Simulation summary

| compound | symmetry | method | formation energy [eV per atom] | measured |
|---|---|---|---|---|
| orthorhombic LuNiSi$_{3}$ | Cmmm, #65 | optB88-vdW | -0.6 | - |
| monoclinic WO$_{2}$ | P2$_{1}$/c, #14 | rVV10 | -2.1 | formation enthalpy -580 kJ/mol, or -2 eV/atom (298 K) |
| orthorhombic Mo$_{2}$C | - | BLYP | -0.1 | formation enthalpy -52.3 kJ/mol, or -0.181 eV/atom (orthorhombic, 298 K) |
| hexagonal YAuGe | P6$_{3}$mc, #186 | BEEF-vdW | -0.8 | - |
| geikielite (MgTiO3) | R-3 | LAK | -3.3 | formation enthalpy -1576.2 kJ/mol |
| rock-salt NaI | - | SCAN | -1.4 | formation enthalpy -288 kJ/mol (298 K) |
| spinel Si$_{3}$N$_{4}$ | - | rev-vdW-DF2 | -1.1 | formation enthalpy -776 kJ/mol, or -1.149 eV/atom (powder, oxide melt drop solution calorimetry) |
| Li2Pt3B | P4332 | AM05 | -0.5 | - |
| rhombohedral CsYTe$_{3}$O$_{8}$ | R$\bar{3}$, #148 | r2SCANh | -1.8 | - |
| orthorhombic CsCeCdSe$_{3}$ | Cmcm, #63 | BEEF-vdW | -1.4 | - |
| tetragonal EuSe$_{2}$ | I4/mcm, #140 | BEEF-vdW | -1.4 | - |
| hexagonal K$_{2}$ReH$_{9}$ | P$\bar{6}$2m, #189 | HSE06+D3 | -0.3 | - |
| cubic BaZrO3 | Pm-3m | DFT-PBEsol | -3.4 | formation enthalpy -3.689 eV/atom (298 K, Barin's thermochemical tables) |
| Ba2ZrS4 | I4/mmm | r2SCAN+D4 | -2.2 | - |
| orthorhombic Ga$_{2}$SnGeS$_{6}$ | Fdd2, #43 | HSE06, corrected for spin-orbit coupling | -0.6 | - |
| La4InSbS9 | P41212 | DFT-r2SCAN | -1.9 | - |